Calculated properties

dittmarite-type KH₂CoPO₅, As incorporated on the P sublattice (As_P), on 1 of 4 sublattice sites
functional: HISS
computed largest energy gap near the Fermi level: 6.025 eV
computed energy gap between occupied and unoccupied states: 6.025 eV
net magnetic moment of the simulation cell (spin only): 12 μ_B
largest atomic spin magnetic moment: 2.731 μ_B

Al₂In₆P₅As₃ in P1, Fe incorporated on the Al sublattice (Fe_Al) (next to 2 As and 2 P), on 1 of 4 sublattice sites
functional: r2SCANh
computed largest energy gap near the Fermi level: 0.993 eV
computed energy gap between occupied and unoccupied states: 0.993 eV
net magnetic moment of the simulation cell (spin only): 5 μ_B
largest atomic spin magnetic moment: 3.726 μ_B

Zn₃CdSe₄ in P-4m2, P incorporated on the Se sublattice (P_Se) (next to 4 Zn), on 1 of 16 sublattice sites
functional: LDA
computed largest energy gap near the Fermi level: 0.830 eV
computed energy gap between occupied and unoccupied states: 0.000 eV
experimental value: Zn3CdSe4 (alloy, F-43m): band gap 2.46 eV (film, 15 K, photoluminescence)

Si₃₅C₃₃O₂ in P3, dopants far apart
functional: GFN1-xTB (tight binding)
computed largest energy gap near the Fermi level: 2.076 eV
computed energy gap between occupied and unoccupied states: 0.000 eV

TaAg₃Se₂Te₂ in Cmm2, P incorporated on the Te sublattice (P_Te), on 1 of 8 sublattice sites
functional: HSE06
computed largest energy gap near the Fermi level: 1.866 eV
computed energy gap between occupied and unoccupied states: 0.000 eV

CdZn₂₃S₄Se₂₀ in R3
functional: LDA
computed largest energy gap near the Fermi level: 1.062 eV
computed energy gap between occupied and unoccupied states: 1.062 eV

NbBa₃NaO₆ in R-3c
functional: PBEsol
computed largest energy gap near the Fermi level: 3.234 eV
computed energy gap between occupied and unoccupied states: 3.234 eV

GaMg₂SbN₄ in Pmn2₁, Hg incorporated on the Ga sublattice (Hg_Ga), on 1 of 4 sublattice sites
functional: RS-DDH
remark: doubtful
computed largest energy gap near the Fermi level: 1.273 eV

VHfO₄ in P2/c, neutral Hf on the vanadium site (Hf_V), supercell size: 24 atoms
functional: HSE06
remark: doubtful
computed largest energy gap near the Fermi level: 2.644 eV

rutile tin(IV) oxide in P4₂/mnm, Au incorporated on the Sn sublattice (Au_Sn), 12.5% Au doping
functional: HSE06
remark: doubtful: a missing or small moment may come from starting with too little spin, or none
computed largest energy gap near the Fermi level: 1.430 eV
computed energy gap between occupied and unoccupied states: 0.000 eV
net magnetic moment of the simulation cell (spin only): 0.000 μ_B
largest atomic spin magnetic moment: 0.000 μ_B
experimental value: SnO2 (P42/mnm): band gap 3.6 eV (n-type)

UB2O6, sheet
functional: HSE06
computed largest energy gap near the Fermi level: 4.969 eV
computed energy gap between occupied and unoccupied states: 4.969 eV

Na2ScSbSe4 in P2/m, Sn substituting for Sb, 1 in 4
functional: LDA
computed largest energy gap near the Fermi level: 0.851 eV
computed energy gap between occupied and unoccupied states: 0.000 eV